GGA-PBEsol run on NaCuMnTe2 (space group P3m1) finished: cell volume per atom = 24.6 A^3/atom
PBEsol+DMFT run on Fe2Ga (space group P-3m1) finished: largest screened d-shell local moment in the paramagnetic phase = 1.740 Bohr magnetons, maximum instantaneous local moment of a d shell = 2.284 Bohr magnetons
SevenNet-0 (machine-learned potential) run on Ta2VMn (space group P4/mmm) finished: bulk modulus B = 218 GPa
HSE06 hybrid DFT run on CoPt3 (space group Pm-3m) finished: net magnetization = 0.81 μ_B/atom; vs experimental value: saturation moment per atom = 0.7 μB
HSE06 hybrid DFT run on Ba2Mg4CoPt (space group C2/m), 2 + 2 superlattice finished: theoretical bandgap = 0.00 eV
GGA-PBEsol run on Pb2SeS (space group P4/mmm), 1 + 1 superlattice finished: cell volume per atom = 27.1 A^3/atom
MACE-MPA-0 (machine-learned potential) run on PdPtSi (space group P4/nmm) finished: cell volume per atom = 15.3 A^3/atom
HSE06 hybrid DFT run on AlSb (space group P42/mnm) finished: ρ = 3.995 g/cm3, average nearest-neighbor distance = 2.659 angstrom, a-axis length = 7.520 angstrom, lattice constant c = 4.373 angstrom, average bond length from Sb to its 4 closest atoms = 2.675 angstrom; vs experimental value: AlSb (F-43m): density = 4.26 g/cm³ (300 K)
HSE06 hybrid DFT run on Cu2CdGeSe2S2 (space group Fmm2), 1 + 1 superlattice finished: E_f = -0.49 eV atom⁻¹
M08-SO run on BaSrCd2Bi2H2 (space group P4mm), (1,1) superlattice finished: 50th-percentile optical transition energy = 5.445 eV
r2SCAN meta-GGA run on CuAgAs2S2 (space group P21/c), (2,2) superlattice finished: cell volume per atom = 21.2 A^3/atom
DFT-LDA run on Cs2TeSeS4 (space group P1) (remark: doubtful: it includes the strain energy of another functional's geometry) finished: E_f = -0.62 eV atom⁻¹
HSE06 hybrid DFT run on TiNb (space group P-6m2), 1 + 1 superlattice finished: theoretical bandgap = 0.00 eV
rigid-ion Morse (force field) run on TiSnO4 (space group Pca21), 2 + 2 superlattice finished: cell volume per atom = 11.1 A^3/atom
MEAM (force field) run on FeCo2Ni2 (space group P4/n), (2,2) superlattice finished: Hill shear modulus = 84.02 GPa, Hill Young's modulus E_H = 221.1 GPa, Poisson's ratio ν_H in the Hill approximation = 0.316, longitudinal sound velocity v_l (polycrystalline) = 6.011 km s⁻¹, isotropic aggregate V_S = 3.120 km s⁻¹, elastic-constant Debye temperature T_D = 464.7 K
PET-OMat-S (machine-learned potential) run on TiCr2 (space group Fd-3m) finished: longitudinal sound velocity v_l (polycrystalline) = 6.631 km s⁻¹, isotropic aggregate V_S = 3.135 km s⁻¹, elastic-constant Debye temperature T_D = 442.0 K
PET-OMAD-S (machine-learned potential) run on Pt2Cu3Au3 (space group P2/c), (2,2) superlattice finished: E_f = -0.05 eV atom⁻¹
GGA-PBEsol run on Dy2VAsO8 (space group I-4m2), (1,1) superlattice finished: theoretical bandgap = 0.00 eV
r2SCAN meta-GGA run on Hf2ZrScNb4 (space group Cmm2), (1,1) superlattice finished: average bond length from Sc to its 14 closest atoms = 3.271 angstrom
r2SCAN meta-GGA run on LaPd2SbAs (space group P4/nmm) finished: cell volume per atom = 21.4 A^3/atom
r2SCAN meta-GGA run on Mg2ScN (space group R-3m) finished: a-axis length = 3.206 angstrom, lattice constant c = 23.69 angstrom, ρ = 2.541 g/cm3, average nearest-neighbor distance = 2.394 angstrom, average bond length from Mg to its 3 closest atoms = 2.123 angstrom
vdW-DF2 run on Ca2Al4SnGe (space group Cmmm) finished: cell volume per atom = 23.4 A^3/atom
PET-MAD-S 1.6 (machine-learned potential) run on CuIrAl10 (space group Pmmm), 1 + 1 superlattice finished: E_f = -0.19 eV atom⁻¹
r2SCAN meta-GGA run on TaVMo2Mn2Ge2 (space group P-4m2), (2,2) superlattice (remark: doubtful) finished: net magnetization = 0.50 μ_B/atom
GGA-PBEsol run on TiMgGa (space group P63/mmc) finished: elastic stiffness constant C33 = 191.8 GPa, elastic stiffness constant C44 = 76.08 GPa, max. Γ phonon freq. (computed cell) = 342.3 cm^-1, Poisson's ratio ν_H in the Hill approximation = 0.225, longitudinal sound velocity v_l (polycrystalline) = 6.062 km s⁻¹, isotropic aggregate V_S = 3.613 km s⁻¹
SevenNet-l3i5 (machine-learned potential) run on BaSrRuNbO6 (space group F-43m), (1,1) superlattice finished: E_f = -2.34 eV atom⁻¹
HSEsol run on LaCoGa2Bi (space group P4/mmm) finished: theoretical bandgap = 0.00 eV
GGA-PBEsol run on PuGaSn (space group P6/mmm), 1 + 1 superlattice finished: E_f = -0.35 eV atom⁻¹
rev-vdW-DF2 run on BaSrAt4 (space group P-3m1), (1,1) superlattice finished: CBM effective mass = 0.22 mₑ
HSE06 hybrid DFT run on BaSrAu2Si2 (space group P-6m2), (4,4) superlattice finished: electronic density of states near the Fermi level (within about 0.4 eV) = 0.476 states/eV per atom
HSE06 hybrid DFT run on Au2Al (space group Pnma) finished: E_f = -0.34 eV atom⁻¹; vs experimental value: Au2Al (γ): formation enthalpy = -104.7 kJ/mol, or -0.3617 eV/atom
r2SCAN meta-GGA run on Zr6FeSe2 (space group P-62m) finished: E_f = -0.70 eV atom⁻¹